DFT results

PET-MAD-S 1.6 (machine-learned potential) predicts that chalcopyrite zinc tin arsenide has a lowest optical phonon at the zone centre (negative if imaginary) of 71.63 cm⁻¹.

GW (G₀W₀@PBE) predicts that SiGe (P3m1) has a calculated smallest direct gap of 0.878 eV.

PBE+U predicts that SbFeO$_2$F$_2$ (C2/c) has a net moment of 0.00 μB/atom.

DFT-HSE06 gives a sheet of TaRhS4 a calculated smallest direct gap of 0.888 eV.

DFT-PBE gives a sheet of GaTe a mean distance to the nearest neighbour of 2.587 Å, a height between the outermost atoms of 5.023 Å, a lattice constant a of 4.130 Å and a mean distance from the Te site to its 3 nearest neighbours of 2.705 Å.

GFN1-xTB (tight binding) gives W$_4$S$_7$Se (P3m1) (-3% uniaxial strain along [11-20], other dimensions held) (remark: doubtful: it relaxed to a cell whose proportions differ from the given one's by over 8%) a hole mass (harmonic mean over directions) of 0.807 m_e, an energy relative to the unstrained cell of 10.76 meV/atom and a uniaxial stress, positive in tension of -6.979 GPa.

PBE+U gives BaDyFe$_2$O$_5$ (Pmma) a lattice constant a of 7.891 Å, a lattice constant b of 3.965 Å and a lattice constant c of 7.737 Å. Experimentally, it has a = 8.045, b = 3.851, c = 7.547 Å (diffraction, on the paper's own axes).

DFT-PBE predicts that MoTi$_2$Cr$_2$N$_5$ (R3m) has a net moment of 0.45 μB/atom.

DFT-r2SCAN predicts that HfZrTiN$_3$ (P3m1) (+1.6% biaxial strain in the (0001) plane) has a lattice constant a of 3.209 Å, a lattice constant c of 15.21 Å, a density of 8.807 g/cm³, a mean distance to the nearest neighbour of 2.231 Å, a shortest distance from N to its first shell of neighbours of 2.177 Å and a longest distance from N to its first shell of neighbours of 2.316 Å.

PET-MAD-S 1.6 (machine-learned potential) gives HfTaN2 (P4/nmm) (remark: without LO-TO splitting) a top optical phonon of 571 cm-1.

DFT-PBEsol predicts that Ag$_2$SeBr$_6$ (Fm$\bar{3}$m) has a calculated band gap of 0.73 eV.

DFT-PBEsol gives AuCl (P63mc) a lowest optical phonon at the zone centre (negative if imaginary) of -55.13 cm⁻¹.

DFT-PBEsol gives Li$_3$Au (Fm$\bar{3}$m) an elastic constant C44 of 28.26 GPa and a Poisson's ratio (Hill average) of 0.369.

DFT-r2SCAN gives W2SSe3 (P3m1) a mean electron mass of 0.47 m_e.

DFT-HSE06 predicts that a freestanding sheet of W$_2$S$_3$Se (-0.5% uniaxial strain in its plane, at right angles to a shortest lattice vector) has a calculated band gap of 2.48 eV.

DFT-PBEsol gives Tl$_2$CdGeTe$_4$ (I$\bar{4}$2m) (remark: without LO-TO splitting) a top optical phonon of 213 cm-1.

DFT-PBE predicts that La$_4$InSnGe$_4$ (P4/m) has a shear modulus (Hill average) of 28.75 GPa, a Young's modulus (Hill average) of 74.18 GPa, an elastic constant C11 of 79.14 GPa, an elastic constant C12 of 40.55 GPa, an elastic constant C13 of 47.41 GPa and an elastic constant C33 of 110.2 GPa.

rev-vdW-DF2 predicts that ScAsSe2Te2 (P-6m2) has a volume of 26.7 Å³/atom.

HSE06@PBE gives AlB$_2$N$_3$ (Fmm2) a calculated smallest direct gap of 4.944 eV.

DFT-PBEsol gives CdHgZnTe$_3$ (P3m1) (-1.2% biaxial strain in the (0001) plane) a strain normal to the (0001) plane of 0.932 %.

mBJ predicts that Fe3GaO6 (R3) has a net moment of 0.50 μB/atom.

DFT-PBE predicts that TaNbP$_2$ (Imm2) (+2.4% biaxial strain in the (010) plane, other dimensions held) has an energy relative to the unstrained cell of 22.99 meV/atom and a mean in-plane stress, positive in tension of 9.397 GPa.

DFT-PBEsol gives LiNbO2 (P63/mmc) (-1% biaxial strain in the (11-20) plane) a volume of 9.3 Å³/atom. Experiment gives unstrained LiNbO2 (P63/mmc) a volume of 9.66 Å³/atom (diffraction).

DFT-r2SCAN gives Mg3Sb2As2P2 (Cmm2) (+1% uniaxial strain along [010]) a lattice constant a of 8.672 Å, a lattice constant b of 8.948 Å, a lattice constant c of 6.214 Å, a density of 3.638 g/cm³, a mean distance to the nearest neighbour of 2.653 Å and a shortest distance from As to its first shell of neighbours of 2.685 Å.

DFT-PBEsol gives MgZn$_3$SeTe$_3$ (P3m1) (at 3 GPa) a volume of 26.1 Å³/atom.

DFT-PBEsol gives InAg7O4 (C2/m) (+2.25% biaxial strain in the (001) plane) an energy relative to the unstrained cell of 0.878 meV/atom and a mean in-plane stress, positive in tension of 0.357 GPa.

DFT-PBEsol predicts that Si2ZrO6 (Immm) has a volume of 10.0 Å³/atom.

r2SCANh predicts that PbBrI (P3m1) (-0.8% biaxial strain in the (0001) plane) has a calculated smallest direct gap of 3.296 eV.

SevenNet-l3i5 (machine-learned potential) gives IrCo$_2$NiAl$_4$ (Pmm2) a volume of 12.4 Å³/atom.

SCAN gives Mg$_7$S$_5$Se$_2$ (I$\bar{4}$m2) a calculated smallest direct gap of 3.608 eV.

PET-OMat-S (machine-learned potential) gives CsKHfF6 (P3m1) a volume of 19.2 Å³/atom.

DFT-r2SCAN predicts that GeSiO$_4$ (F$\bar{4}$3m) (at 5 GPa) has a calculated band gap of 5.43 eV.